Simulation summary

With r2SCAN, we obtain for zinc-blende gallium mononitride (+3% biaxial strain in the (110) plane) a density of 5.845 g/cm³, a mean distance to the nearest neighbour of 1.963 Å, a shortest distance from N to its first shell of neighbours of 1.963 Å, a longest distance from N to its first shell of neighbours of 1.993 Å and a strain normal to the (110) plane of -1.436 %. As measured, unstrained GaN (zinc blende, F-43m) has a density of 6.02 g/cm³ (300 K, X-ray density). With HSEsol, we obtain for strontiofluorite (strontium difluoride) (+1% biaxial strain in the (110) plane) a calculated band gap of 8.9 eV. With r2SCAN, we obtain for Fe2CoNiB4 (Pm) (+2% biaxial strain in the (001) plane) (remark: doubtful) a density of states within about 0.2 eV of the Fermi level of 0.478 states/eV per atom, a spin polarisation near the Fermi level of -6.33 % and a largest spin moment on one atom of 1.752 μB. Calculations on AlB3P4 (Imm2, orthorhombic) with r2SCAN yield a mean electron effective mass of 0.25 m_e. With PBE, we obtain for CdHgZn2S4 (P3m1, trigonal) (+1.2% biaxial strain in the (0001) plane) a calculated smallest direct gap of 0.715 eV. Calculations on a sheet of tungsten(IV) telluride (WTe2) with PBEsol (remark: without LO-TO splitting) yield a highest zone-center phonon frequency of 249 cm-1. Calculations on Zn4SnSiO8 (I-4) (on the lattice of Zn4GeSiO8) with r2SCAN yield a mean distance to the nearest neighbour of 1.822 Å and a mean distance from the Sn site to its 4 nearest neighbours of 1.929 Å. Calculations on a sheet of GeBi2Te4 (+3% biaxial strain in its plane) with revPBE (remark: doubtful) yield an electron affinity of 4.6 eV. With revPBE+D3(BJ), we obtain for CaF2 (Fm-3m) (+1% uniaxial strain along [001]) a volume of 14 Å³/atom. Experiment gives unstrained CaF2 (Fm-3m) a volume of 13.59 Å³/atom (diffraction). With r2SCAN, we obtain for Ba3HfPb2O9 (Amm2, orthorhombic) (on the lattice of Ba3HfTi2O9) a mean distance to the nearest neighbour of 2.194 Å and a mean distance from the Pb site to its 4 nearest neighbours of 2.045 Å. Calculations on Ti2NbVSi4 (Pmmm, orthorhombic) with PBE yield a density of states within about 0.2 eV of the Fermi level of 0.593 states/eV per atom. Calculations on SrMgF4 (P4/mmm) with PBEsol yield a formation energy of -3.6 eV/atom. Calculations on a sheet of ordered Zn0.5Hg0.5Br2 with WC yield an electron affinity of 4.4 eV. With PBEsol, we obtain for a sheet of TiVO4 (+0.8% biaxial strain in its plane) a mean distance to the nearest neighbour of 1.939 Å, a height between the outermost atoms of 1.917 Å, a shortest distance from Ti to its first shell of neighbours of 1.954 Å and a longest distance from Ti to its first shell of neighbours of 1.974 Å. Calculations on Ti2SiN4 (Cc) with PBEsol yield a formation energy of -1.2 eV/atom. Calculations on MoCSi (I4mm) with PBEsol yield a lattice constant a of 2.877 Å, a lattice constant c of 8.264 Å, a density of 6.606 g/cm³, a mean distance to the nearest neighbour of 2.270 Å, a shortest distance from C to its first shell of neighbours of 2.179 Å and a longest distance from C to its first shell of neighbours of 2.179 Å. With GFN1-xTB (tight binding), we obtain for Ga7P6As (Cm, monoclinic) a bulk modulus of 67 GPa. With PBE0@PBE, we obtain for Cs2TeI6 (Fm-3m) (-1% uniaxial strain along [111]) a calculated smallest direct gap of 2.760 eV. With EAM (force field), we obtain for CoNi2Cu (Cmmm, orthorhombic) a lowest optical phonon at the zone centre (negative if imaginary) of 126.7 cm⁻¹. Calculations on PbSnP2 (P3m1) with PET-OMAD-S+D3(BJ) (machine-learned potential) (remark: doubtful: the cell is unstable against strain in DFT) yield an elastic constant C11 of 73.37 GPa, an elastic constant C12 of 21.36 GPa, an elastic constant C13 of 9.11 GPa, an elastic constant C33 of 49.04 GPa and an elastic constant C44 of -13.92 GPa. Calculations on Zr3O (P6322, hexagonal) (+1% biaxial strain in the (10-10) plane) with PBEsol yield a volume of 18 Å³/atom. In the lab, unstrained Zr3O (R-3c) shows a volume of 17.83 Å³/atom (diffraction). Calculations on Sr2HgGa2O6 (R-3m, rhombohedral) with MACE-MPA-0 (machine-learned potential) yield a formation energy of -1.8 eV/atom. Calculations on titanium(III) nitride (TiN) with LAK yield a volume of 10 Å³/atom. When TiN (Fm-3m) is measured, the volume is 9.49 Å³/atom (diffraction). Calculations on HfTiW2Si4 (Pm, monoclinic) with r2SCAN yield a density of states within about 0.2 eV of the Fermi level of 0.568 states/eV per atom.